First-principles data

compound & space group & case & theory & remark & result & observed \\
\hline
AuGaTeS & Cc & (010) surface & r2SCAN+rVV10 & - & specific surface energy 0.46 J/m² & - \\
ordered Mg0.125Zn0.875O & P3m1 & - & r2SCAN & - & BTE-calculated LTC along the a axis at 300 K using r2SCAN 27.34 W m⁻¹ K⁻¹; lattice thermal cond. κ_latt ∥ b (T = 300 K, r2SCAN, Boltzmann eq.) 27.34 W m⁻¹ K⁻¹; c-axis lattice thermal conductivity at 300 K from the Boltzmann transport equation with r2SCAN 32.36 W m⁻¹ K⁻¹; cutoff MFP giving half of the total lattice thermal conductivity at 300 K by the BTE with the r2SCAN meta-GGA 152.1 nm; κ_L (avg., isotopically pure, 300 K, r2SCAN-BTE) 31.38 W m⁻¹ K⁻¹; τ_4ph⁻¹/τ_tot⁻¹ for heat-carrying modes (r2SCAN-BTE, T = 300 K) 9.5 % & - \\
Ag2CuAsS4 & I-4 & - & r2SCAN+rVV10 & - & magnetic moment per atom 0.00 μB per atom & - \\
Ag2NiMnO4 & P2/m & - & r2SCAN+U & - & volume 11.8 Å³/atom & - \\
CoMoB2 & Pnma & - & r2SCAN & - & volume 9.0 Å³/atom & - \\
Pd2Te & Cmc21 & - & r2SCAN & - & modulus of rigidity 22 GPa; Young's modulus 61 GPa & - \\
CdBeSi2P4 & I-4 & - & r2SCAN & - & theoretical density 3.31 g/cm³; formation energy with respect to competing phases 48 meV per atom; cohesive energy 3.79 eV atom⁻¹ & - \\
ZnBeSi2As4 & I-4 & temperature: 300, grain: 20 & PBEsol & - & κ_lat,c (300 K, BTE, PBEsol) 31.91 W m⁻¹ K⁻¹ & - \\
stetindite (cerium(IV) silicate) & - & - & r2SCAN+rVV10 & - & heat of formation -3.39 eV atom⁻¹ & formation enthalpy = -1972 kJ/mol (powder, 298 K, oxide melt solution calorimetry) \\
Ga2Ta3 (310) & P4/mbm & - & r2SCAN & - & specific surface energy 2.61 J/m² & - \\
β-LiAl & Fd-3m & - & G0W0 from r2SCAN & - & G0W0 electron lifetime at 2 eV 7.8 fs; inelastic mean free path of electrons at 2 eV from one-shot GW 9.3 nm; inelastic mean free path of electrons at 5 eV from one-shot GW 2.3 nm; G0W0 hole lifetime at 2 eV 11.9 fs; hole λ_inel (2 eV, G₀W₀) 10.8 nm & - \\
GaSr3P3 & Cmce & - & r2SCAN+rVV10 & - & calculated E_gap 0.98 eV & - \\
InMgSc & P63/mmc & - & r2SCAN+rVV10 & - & photon-energy span of the hyperbolic band 0.00 eV; C*_ab 4; lightness L* 78.3; redness (a*) 2; CIELAB yellow-blue coordinate b* -4; smallest eigenvalue of the plasma frequency tensor 2.68 eV & - \\
AlNi2Sc (110) & Fm-3m & spin-unpolarized & r2SCAN+rVV10 & - & specific surface energy 1.85 J/m² & - \\
defect chalcopyrite zinc aluminum telluride & - & - & HSE06 & - & volume 31.1 Å³/atom & - \\
InCsO2 & P63/mmc & - & r2SCAN & - & bulk modulus K 95 GPa & - \\
NdScGe & I4/mmm & (001) surface & r2SCAN+rVV10 & - & specific surface energy 0.92 J/m² & - \\
Ag3NaO2 & Ibam & - & r2SCAN & - & volume 15.8 Å³/atom & volume = 16.00 Å³/atom (diffraction) \\
rutile tin dioxide & - & - & r2SCAN & - & magnetic moment per atom 0.00 μB per atom & - \\
Ta2FeBa3O9 & P-3m1 & - & r2SCAN & - & maximum magnetic moment on an individual atom 3.43 μB; saturation magnetic polarisation J_s 0.00 T & - \\
V2Ti3O9 & C2/c & - & Boltzmann equation in r2SCAN+U & without scattering by spins & maximum-to-minimum directional phonon thermal conductivity ratio at 300 K from r²SCAN+U 1.09; lowest directional κ_L at 300 K (r²SCAN+U) 6.36 W m⁻¹ K⁻¹; r2SCAN+U BTE lattice thermal conductivity κ_lat at 300 K, averaged over x, y and z 6.57 W m⁻¹ K⁻¹ & - \\
Ti4CO (112) & I41md & - & r2SCAN & - & specific surface energy 2.42 J/m² & - \\
CuAsO4 & Cmcm & - & r2SCAN & - & modulus of rigidity 59 GPa; Young's modulus 146 GPa & - \\
DyHCl2 & P63/mmc & - & r2SCAN+rVV10 & - & theoretical density 5.04 g/cm³; formation energy with respect to competing phases -41 meV per atom & - \\
ordered BeSn0.5Si0.5P2 (100) & I-4 & - & r2SCAN & - & specific surface energy 1.13 J/m² & - \\
Hg2MgSe3 & Imm2 & - & r2SCAN+rVV10 & - & volume 27.9 Å³/atom & - \\
In4HfC4 & P-3m1 & gap: own, wavelength: 365, period: 100, width: 30, height: 150 & Meep, on PBEsol & - & wire-grid extinction ratio (ER) at λ = 365 nm 34.7 dB; WGP transmission T (λ = 365 nm) 64 % & - \\
In4AsTe3 & I4/mmm & - & r2SCAN+rVV10 & - & magnetic moment per atom 0.00 μB per atom & - \\
tetragonal YOF & P4/nmm & (101) surface & r2SCAN & - & VBM depth below vacuum 6.28 eV & - \\
InCuMg4 & I422 & - & r2SCAN & - & magnetic moment per atom 0.00 μB per atom & - \\
Zr5O2 & C2/c & - & r2SCAN & - & magnetic moment per atom 0.00 μB per atom & - \\
CeAg2Si2 & I4/mmm & (112) surface & r2SCAN & - & electron work function 4.10 eV & - \\